compound  symmetry  case  functional  remark  result  experiment
Ba₄O₃  #215  Cs-for-Ba substitution, 1 in every 16 substituted  r2SCAN meta-GGA  -  cell parameter a 6.079 angstrom; average distance from the impurity site to the 3 nearest atoms 2.987 angstrom; volume change per atom 0.877 %  -
LaPtPdAl₂  #129  -  r2SCAN meta-GGA  -  cell parameter a 4.419 angstrom; unit-cell parameter c 10.03 angstrom  -
titanite-type CaGe2O5  C2/c  Ni substituting for Ge (6-fold site), 1 in 8  HSE06 hybrid DFT  -  cell parameter a 6.546 angstrom; b-axis length 8.755 angstrom; unit-cell parameter c 6.908 angstrom; average distance from the impurity site to the 6 nearest atoms 1.873 angstrom; volume change per atom -1.023 %  -
SnSi3Ge4  Pm  P substituting for Ge (site 6 of 8), 1 in 16  r2SCAN meta-GGA  -  cell parameter a 6.942 angstrom; b-axis length 4.050 angstrom; unit-cell parameter c 13.26 angstrom; average distance from the impurity site to the 4 nearest atoms 2.450 angstrom; volume change per atom -0.354 %  -
orthorhombic LaYO3  Pnma  -  HSE06 hybrid DFT  -  cell parameter a 6.068 angstrom; b-axis length 8.531 angstrom; unit-cell parameter c 5.864 angstrom; crystal density 6.035 g/cm3; average nearest-neighbor distance 2.271 angstrom; minimum interatomic distance 2.234 angstrom  a = 6.086, b = 8.511, c = 5.89 Å (powder, diffraction, on the paper's own axes)
L12 TiRh₃  -  Fe-for-Ti substitution, 1 in every 8 substituted  r2SCAN meta-GGA  -  cell parameter a 3.816 angstrom; average distance from the impurity site to the 12 nearest atoms 2.683 angstrom; volume change per atom -0.381 %  -
InGa₇Te₃Se₅  #156  Sn-for-Ga substitution (site 3 of 7), 1 in every 21 substituted  r2SCAN+D3(BJ)  -  cell parameter a 3.926 angstrom; unit-cell parameter c 33.08 angstrom; average distance from the impurity site to the 4 nearest atoms 2.792 angstrom; volume change per atom 0.826 %  -
Hf₃Ti₂In₃  #193  Mg-for-In substitution, with 16.7% magnesium  r2SCAN meta-GGA  -  cell parameter a 8.281 angstrom; unit-cell parameter c 5.555 angstrom; average distance from the impurity site to the 11 nearest atoms 3.000 angstrom; volume change per atom -0.100 %  -
NaAg₂AlF₆  #148  -  r2SCAN meta-GGA  -  cell parameter a 5.623 angstrom; unit-cell parameter c 13.55 angstrom  -
ZrIr2In  I4/mmm  Al substituting for In, 1 in 8  r2SCAN meta-GGA  -  cell parameter a 4.321 angstrom; unit-cell parameter c 7.256 angstrom; average distance from the impurity site to the 12 nearest atoms 2.847 angstrom; volume change per atom -0.904 %  -
Mg3Cd2Zn3O8  Cm  Cl substituting for O (site 4 of 8), 1 in 16  r2SCAN meta-GGA  -  cell parameter a 22.77 angstrom; b-axis length 3.357 angstrom; unit-cell parameter c 5.813 angstrom; average distance from the impurity site to the 4 nearest atoms 2.359 angstrom; volume change per atom 4.438 %  -
Fe₇Ni  #123  Cu-for-Ni substitution, 1 in every 4 substituted  GGA-PBEsol  doubtful  cell parameter a 4.888 angstrom; unit-cell parameter c 3.455 angstrom; average distance from the impurity site to the 12 nearest atoms 2.461 angstrom; volume change per atom 0.488 %  -
TaS2H  R3m  P substituting for S (site 1 of 2), 1 in 14  r2SCAN+D3(BJ)  -  cell parameter a 3.335 angstrom; unit-cell parameter c 18.50 angstrom; average distance from the impurity site to the 6 nearest atoms 2.492 angstrom; volume change per atom -1.052 %  -
Mg2ZrTiN4  P2/m  -  r2SCAN meta-GGA  -  cell parameter a 5.369 angstrom; b-axis length 3.120 angstrom; unit-cell parameter c 5.392 angstrom  -
K₂PdSe₂  #71  -  HSE06 hybrid DFT  -  cell parameter a 3.767 angstrom; b-axis length 7.455 angstrom; unit-cell parameter c 9.763 angstrom  -
Ir3Si  I4/mcm  Mo substituting for Ir (12-fold site), 1 in 24  r2SCAN meta-GGA  -  cell parameter a 5.267 angstrom; unit-cell parameter c 7.953 angstrom; average distance from the impurity site to the 12 nearest atoms 2.735 angstrom; volume change per atom 0.563 %  -
Ga₃B₁₅P₁₇O  #157  -  r2SCAN meta-GGA  -  cell parameter a 5.566 angstrom; unit-cell parameter c 16.84 angstrom  -
Cr₂SbTe₆  #162  -  GGA-PBEsol  not the ground state  cell parameter a 7.001 angstrom; unit-cell parameter c 5.650 angstrom; crystal density 6.864 g/cm3; average nearest-neighbor distance 2.712 angstrom; minimum interatomic distance 2.680 angstrom  -
MgSn₅Te₆  #12  Ga-for-Sn substitution (site 2 of 3), 1 in every 15 substituted  r2SCAN meta-GGA  -  cell parameter a 7.711 angstrom; b-axis length 13.32 angstrom; unit-cell parameter c 7.717 angstrom; average distance from the impurity site to the 6 nearest atoms 3.110 angstrom; volume change per atom -1.261 %  -
Ga₈P₇As  #156  Zn-for-Ga substitution (site 6 of 8), 1 in every 24 substituted  r2SCAN meta-GGA  -  cell parameter a 3.851 angstrom; unit-cell parameter c 25.52 angstrom; average distance from the impurity site to the 4 nearest atoms 2.371 angstrom; volume change per atom -0.197 %  -
ScRh2NiB  P4/mmm  Ru substituting for Rh, 1 in 12  r2SCAN meta-GGA  -  cell parameter a 4.100 angstrom; unit-cell parameter c 3.856 angstrom; average distance from the impurity site to the 2 nearest atoms 2.046 angstrom; volume change per atom 0.007 %  -
Hf₂PdGe₂  #127  As-for-Ge substitution, 1 in every 12 substituted  r2SCAN meta-GGA  -  cell parameter a 6.609 angstrom; unit-cell parameter c 3.981 angstrom; average distance from the impurity site to the 9 nearest atoms 2.725 angstrom; volume change per atom -0.007 %  -
BaNiO₂  #63  Se-for-Ni substitution, 1 in every 8 substituted  HSE06 hybrid DFT  -  cell parameter a 5.781 angstrom; b-axis length 9.123 angstrom; unit-cell parameter c 4.876 angstrom; average distance from the impurity site to the 4 nearest atoms 2.086 angstrom; volume change per atom 2.078 %  -
Ba₂CoAgN  #123  Cl-for-N substitution, 1 in every 6 substituted  r2SCAN meta-GGA  -  cell parameter a 5.837 angstrom; unit-cell parameter c 3.648 angstrom; average distance from the impurity site to the 2 nearest atoms 2.207 angstrom; volume change per atom 4.859 %  -